{"formula": "Fr2NiH4", "sg": "I4/mmm", "case": "at 1.5 GPa", "xc": "r²SCAN+rVV10", "remark": "doubtful", "hole mass (harmonic mean over directions) [m_e]": 6.309}
{"formula": "tetragonal CdSiN2", "sg": "I-42d", "case": "-1.2% (001) biaxial strain", "xc": "HLE17", "hole mass (harmonic mean over directions) [m_e]": 1.219}
{"formula": "tetragonal CSe2", "sg": "P42/mnm", "xc": "r²SCAN+D4", "remark": "doubtful", "hole mass (harmonic mean over directions) [m_e]": 1.249}
{"formula": "LiGaMn2O6", "sg": "R3", "case": "spins alternating (0001) planes", "xc": "r²SCAN", "theoretical band gap [eV]": 1.66}
{"formula": "monoclinic Fe2CoMn3", "sg": "P2/m", "case": "keeping the Fe2CoPt3 lattice", "xc": "HSE", "theoretical band gap [eV]": 0.00}
{"formula": "orthorhombic ZrCrSi4C6", "sg": "Pmm2", "case": "-3% [001] uniaxial strain", "xc": "PBEsol+DMFT", "largest lasting moment of a d shell in the paramagnet [μB]": 0.844, "largest instantaneous moment of a d shell [μB]": 2.052, "mass enhancement of the quasiparticles": 1.790}
{"formula": "rhombohedral Al8As7Sb", "sg": "R3", "xc": "MACE-MPA-0+D3(BJ) (machine-learned potential)", "shear modulus (Hill average) [GPa]": 34.25, "Young's modulus (Hill average) [GPa]": 88.13, "elastic constant C11 [GPa]": 116.4, "elastic constant C12 [GPa]": 45.04, "elastic constant C13 [GPa]": 45.34, "elastic constant C33 [GPa]": 115.4}
{"formula": "rhombohedral Sc2InSbO6", "sg": "R3", "xc": "HSE", "volume [Å³/atom]": 12.7}
{"formula": "trigonal KNiO6I", "sg": "P312", "case": "+2.4% [0001] uniaxial strain", "xc": "HSE", "remark": "doubtful: two programs disagree under PBEsol", "lattice constant a [Å]": 4.926, "longest distance from O to its first shell of neighbours [Å]": 1.871}
{"formula": "orthorhombic CuPtNi2Al2", "sg": "Amm2", "xc": "r²SCAN", "density of states within about 0.2 eV of the Fermi level [states/eV per atom]": 0.410}
{"formula": "tetragonal Ag5Pt2", "sg": "I4/mmm", "case": "keeping the Ag5Cu2 lattice", "xc": "DFT-LDA", "density of states within about 0.2 eV of the Fermi level [states/eV per atom]": 0.614}
{"formula": "FePd4", "sg": "I4/m", "case": "spins parallel", "xc": "v2-sregTM", "net magnetic moment [μB/atom]": 0.90}
{"formula": "monoclinic LiSc2NbO6", "sg": "P21/c", "xc": "SevenNet-0 (machine-learned potential)", "remark": "without LO-TO splitting", "highest zone-center phonon frequency [cm-1]": 731}
{"formula": "hexagonal Zr4PbCdC2", "sg": "P-6m2", "case": "keeping the Zr4GeCdC2 lattice", "xc": "r²SCAN", "density of states within about 0.2 eV of the Fermi level [states/eV per atom]": 0.459}
{"formula": "tetragonal RuPt6Ni", "sg": "P4/mmm", "case": "keeping the RuIr6Ni lattice", "xc": "SevenNet-0 (machine-learned potential)", "shear modulus (Hill average) [GPa]": 71.12, "Young's modulus (Hill average) [GPa]": 199.3, "elastic constant C11 [GPa]": 375.8, "elastic constant C12 [GPa]": 313.0, "elastic constant C13 [GPa]": 317.9, "elastic constant C33 [GPa]": 385.5}
{"formula": "hafnon (HfSiO4)", "case": "+1% [001] uniaxial strain", "xc": "HSE", "volume [Å³/atom]": 10.7, "lab value": "unstrained HfSiO4 (I41/amd): volume = 10.73 Å³/atom (diffraction)"}
{"formula": "hexagonal SnSiO4", "sg": "P63", "xc": "MACE-MPA-0+D3(BJ) (machine-learned potential)", "volume [Å³/atom]": 19.0}
{"formula": "MnRhCl6", "sg": "C2", "case": "spins up-up-down", "xc": "LDA+U", "net magnetic moment [μB/atom]": 0.17}
{"formula": "cubic TaNiAgAl", "sg": "F-43m", "xc": "HSE", "formation energy [eV/atom]": 0.06}
{"formula": "trigonal InAl5As3P3", "sg": "P3m1", "case": "-2.25% [11-20] uniaxial strain", "xc": "rMGGAC", "theoretical smallest direct gap [eV]": 2.227}
{"formula": "trigonal Ta2MoSi2C5", "sg": "P3m1", "case": "36% unlike-species pairs, P3m1 ordering", "xc": "HSE", "theoretical band gap [eV]": 0.00}
{"formula": "hexagonal BTe3O3F15", "sg": "P63/m", "case": "+3% (0001) biaxial strain", "xc": "HSE06+D3", "strain normal to the (0001) plane [%]": -0.005}
{"formula": "In4NAs3", "sg": "P3m1", "case": "+3% uniaxial strain along [0001]", "xc": "r²SCAN+rVV10", "volume [Å³/atom]": 25.0}
{"formula": "triclinic FeWCl7", "sg": "P1", "xc": "vdW-DF2", "largest spin moment on one atom [μB]": 3.380}
{"formula": "rhombohedral In2CF2", "sg": "R-3m", "xc": "HSE06+D3(BJ)", "theoretical band gap [eV]": 0.00}
{"formula": "monoclinic ZnSb2O6", "sg": "C2/m", "case": "external pressure of 20 GPa", "xc": "GGA-PBEsol", "remark": "doubtful", "hole mass (harmonic mean over directions) [m_e]": 1.132}
{"formula": "Ca2MgHgP4", "sg": "I-4m2", "xc": "GGA-PBEsol", "volume [Å³/atom]": 20.0}
{"formula": "orthorhombic Pd2Pt6In", "sg": "Imm2", "xc": "PET-MAD-S 1.6 (machine-learned potential)", "volume [Å³/atom]": 15.6}
{"formula": "tetragonal Co2NiIn3", "sg": "P4/mmm", "xc": "PET-OMat-S (machine-learned potential)", "shear modulus (Hill average) [GPa]": 38.47, "Young's modulus (Hill average) [GPa]": 103.9, "elastic constant C11 [GPa]": 138.4, "elastic constant C12 [GPa]": 99.22, "elastic constant C13 [GPa]": 106.4, "elastic constant C33 [GPa]": 138.5}
{"formula": "tetragonal K4Cd4As2BiSb", "sg": "I4mm", "case": "-3.6% (110) biaxial strain", "xc": "HSE", "theoretical band gap [eV]": 0.48}
{"formula": "orthorhombic C6H10N2O4", "sg": "Ibam", "case": "external pressure of 4 GPa", "xc": "HSE06+D3", "longest distance from O to its first shell of neighbours [Å]": 1.263, "change in volume [%]": -10.54}
{"formula": "triclinic Ta3NbO10", "sg": "P1", "case": "+3% axial strain along [100] at fixed cross-section", "xc": "HSE", "theoretical band gap [eV]": 4.39}